Calculated properties

compound; space group; system; functional; result; experiment
MgVO2; R-3m; transition: Néel; HSE06 fit to orders; paramagnetic Curie temperature θp by energy-mapping analysis with HSE06 -1740 K; -
(116) YMn2Si2 surface; I4/mmm; -; r²SCAN; surface energy γ 1.70 J/m^2; -
Cs2CdGe4; F-43m; (331) surface; r²SCAN; surface energy γ 0.30 J/m^2; -
Cu4Nb3WO12; Cm; -; r²SCAN; computed bandgap energy 0.38 eV; -
CoIn2Te4; P3m1; -; r2SCAN+rVV10; "spin-spiral stabilization energy relative to the most stable collinear configuration 2.4 meV per magnetic atom; spin rotation per unit length along the spiral propagation direction 561 ° per nm; modulation period of the spiral spin structure 6 Å; angular deviation δθ from collinearity for the nearest twisted spin pair in the magnetic spiral 60 deg"; -
HfTa2N4H2; P-3m1; -; PBEsol; net magnetic moment μ 0.00 Bohr magnetons per atom; -
YAlAs2; Pmn2_1; -; r2SCAN+rVV10; cell volume per atom 24.1 A^3/atom; -
ZnCo2MnO4; Pmc21; -; r2SCAN+U; bulk elastic modulus 138 GPa; -
Au6AlP3; P-4m2; -; r2SCAN+rVV10; ΔHf 0.04 eV atom⁻¹; -
manganese titanate-II; -; -; HSE06; average altermagnetic splitting ⟨ΔE⟩ from HSE06 0.019 eV; -
TaCoAs2; P6_3/mmc; -; r²SCAN; cell volume per atom 15.4 A^3/atom; -
(10-10) Ni4AlAs3 surface; P-6m2; spin polarization neglected; r²SCAN; surface energy γ 1.15 J/m^2; -
(130) Re3HSe4 surface; C2/m; -; r2SCAN+rVV10; surface energy γ 0.49 J/m^2; -
iron monosilicide; C2/m; -; r²SCAN; "shear modulus μ 108 GPa; Young's modulus E 266 GPa"; FeSi (P213): shear modulus = 116.5 GPa (ultrasonic interferometry with synchrotron X-rays), Young's modulus = 310 GPa
MnScTiO5; Cc; -; r2SCAN+U; "maximum local magnetic moment 3.31 Bohr magnetons; saturation magnetic polarisation Js 0.00 T; energy change from FM to the most stable non-FM ordering -10 meV per magnetic atom"; -
Mn3BSb; Pm-3m; -; r²SCAN; bulk elastic modulus 105 GPa; -